Calculated properties

Within DD-RSH-CAM with spin-orbit coupling, orthorhombic I (Cmce) (on the r2SCAN+rVV10 structure) is found to have a computed band gap of 1.52 eV. When I (Cmce) is measured, the band gap is 1.3 eV.
BaHo2ZnO5 (Pnma) was studied in PBE0, where its ΔE_f equals -3.03 eV per atom.